ordered SrAuP0.5As0.5 [P-6m2, hexagonal] | GAM | shear modulus (VRH average) 28.72 GPa | E_VRH 72.24 GPa | c11 112.6 GPa | c12 44.89 GPa | c13 18.63 GPa | c33 75.31 GPa
caesium hexafluorogermanate [Fm-3m, cubic] | GGA-PBEsol | atomic volume 20 Å3/atom [measured: volume 20.18 Å³/atom (diffraction)]